DFT results

With HSE06, we obtain for hexagonal Ca3GaN3 (space group P63/m, no. 176) a net magnetization of 0.00 Bohr magnetons per atom.
With r²SCAN, we obtain for monoclinic Sr7Al12WO24Se2 (space group Cm, no. 8) (remark: the magnetic order is undecided) a net magnetization of 0.09 Bohr magnetons per atom.
Calculations on triclinic Y24Al7IrO48 (space group P1, no. 1) with r²SCAN (remark: the magnetic order is undecided) yield a net magnetization of 0.03 Bohr magnetons per atom.
Calculations on orthorhombic NaAg3O2 (space group Ibam, no. 72) with r²SCAN yield a net magnetization of 0.00 Bohr magnetons per atom.
Calculations on zinc blende BeTe with r²SCAN+rVV10 yield a net magnetization of 0.00 Bohr magnetons per atom.
Calculations on monoclinic IrWO6 (space group P21/c, no. 14) with r²SCAN yield a net magnetization of 0.00 Bohr magnetons per atom.
With r²SCAN, we obtain for orthorhombic LiCuVO4 (space group Imma, no. 74) a net magnetization of 0.00 Bohr magnetons per atom. In the lab, it shows a saturation moment per atom of 0.1643 μB (single crystal, in a saturating field, along c, 1.3 K, pulsed-field magnetisation).
With r²SCAN+U, we obtain for rhombohedral Sr3Ga2O6 (space group R-3m, no. 166) a net magnetization of 0.00 Bohr magnetons per atom.
Calculations on AgHg2AlTe4 (space group I-42m) with r²SCAN+rVV10 yield a net magnetization of 0.00 Bohr magnetons per atom.
With r²SCANh, we obtain for NiW23N48 (space group P1) a net magnetization of 0.06 Bohr magnetons per atom.
Calculations on rhombohedral Ba2MnTiO6 (space group R-3m, no. 166) with r²SCAN+U yield a net magnetization of 0.00 Bohr magnetons per atom.
Calculations on orthorhombic LaMgNi2 (space group Pnma, no. 62) with r²SCAN yield a net magnetization of 0.00 Bohr magnetons per atom.
Calculations on trigonal La2Ga6Al (space group P-3m1, no. 164) with revTPSS yield a net magnetization of 0.00 Bohr magnetons per atom.
With r²SCAN, we obtain for orthorhombic Zr4Ga3Ge (space group Pmma, no. 51) a net magnetization of 0.00 Bohr magnetons per atom.
Calculations on tetragonal OsCd8Ge7P16 (space group I-4, no. 82) with r²SCANh yield a net magnetization of 0.00 Bohr magnetons per atom.
With r²SCAN+rVV10, we obtain for pseudowollastonite-type SrSiO3 a net magnetization of 0.00 Bohr magnetons per atom.